Calculated properties

compound & space group & case & theory & result & experiment \\
\hline
tetragonal CoFe5Ni2Pd2 & P4/mmm, #123 & +2% (001) biaxial strain & DFT (PBEsol) & electronic density of states near the Fermi level (within about 0.2 eV) 0.888 states/eV per atom; spin polarization around the Fermi energy -64.94 %; maximum spin magnetic moment on a single atom 2.920 μ_B; strain energy 2.690 meV atom⁻¹; average in-plane stress (tensile positive) 2.481 GPa & - \\
rhombohedral S (sulphur) & R-3m, #166 & under 1.5 GPa & rev-vdW-DF2 & mean atomic volume 20.0 Å3/atom & S (Fddd) at ambient pressure: volume 25.76 Å³/atom (298 K, diffraction) \\